Simulation summary

compound  space group  case  functional  remark  result  experiment
zinc-blende CdS  F-43m  -0.75% biaxial strain in the (110) plane  PET-OMat-S (machine-learned potential)  -  cell volume per atom 25.9 Å³/atom  unstrained CdS (F-43m): volume 24.81 Å³/atom (diffraction)
orthorhombic CrHfN  Cmmm, no. 65  under +3.38% shear between [100] and [001]  LDA  -  D(E) averaged from about 0.2 eV below to about 0.2 eV above EF 0.900 states/eV per atom; largest local magnetic moment (spin contribution) 0.000 μ_B  -
rhombohedral YCe  R-3m, no. 166  -  PBEsol  -  magnetization M 0.42 μB per atom  -
monoclinic Ti2Zr3Hf3O16  C2, no. 5  -  PBE  -  formation energy from the elements -3.32 eV/atom  -
trigonal MgGe3Zn2O6  P3m1, no. 156  -  HSE06  -  calculated band gap 1.59 eV  -
CoCu2  I4/mmm  +2% biaxial strain in the (110) plane  PBE  -  D(E) averaged from about 0.2 eV below to about 0.2 eV above EF 0.776 states/eV per atom; avg. Fermi velocity vF 3.698 10⁵ m/s; spin polarization around the Fermi energy -61.57 %; largest local magnetic moment (spin contribution) 1.693 μ_B  -
orthorhombic Ni2CaO3  Immm, no. 71  -  PBE+U  -  cell volume per atom 10.8 Å³/atom  -
tetragonal TiPbBaO4  I4mm, no. 107  -  MACE-MPA-0 (machine-learned potential)  -  formation energy from the elements -2.59 eV/atom  -
trigonal CuNa2Cl3  P-3m1, no. 164  -  PBEsol  -  cell volume per atom 19.5 Å³/atom  -
orthorhombic NiPt2Co  Cmmm, no. 65  ε_biax = +0.75% in the (100) plane  PBE  not the ground state  D(E) averaged from about 0.4 eV below to about 0.4 eV above EF 1.514 states/eV per atom; largest local magnetic moment (spin contribution) 1.887 μ_B  -
H2FeO2  -  2D sheet, +1% equibiaxial in-plane strain  PBEsol  -  work function φ 1.56 eV  -
tetragonal PdSe  P4_2/mmc, no. 131  -  r²SCAN  -  density 7.037 g/cm3; avg. NN distance rNN 2.450 Å; unit cell dimension a 3.674 Å; c 6.482 Å; average of the 4 shortest interatomic distances from the Pd site 2.450 Å  PdSe (P42/m): density 7.8 g/cm³
hexagonal Zn3LaSi2  P6/mmm, no. 191  -  PET-OMAD-S (machine-learned potential)  -  elastic stiffness constant C44 21.89 GPa  -
h-BN  P63/mmc  -1.5% biaxial strain in the (0001) plane  LDA  -  cell volume per atom 8.5 Å³/atom  unstrained BN (P63/mmc): volume 9.04 Å³/atom (diffraction)
Ti4MoCN4  R3m  -  PET-OMat-S (machine-learned potential)  without LO-TO splitting  top zone-centre optical mode 657 cm^-1  -
Mn2HfTiO6  R3  -  HSE06  -  calculated Eg^dir 3.649 eV; largest local magnetic moment (spin contribution) 4.572 μ_B  -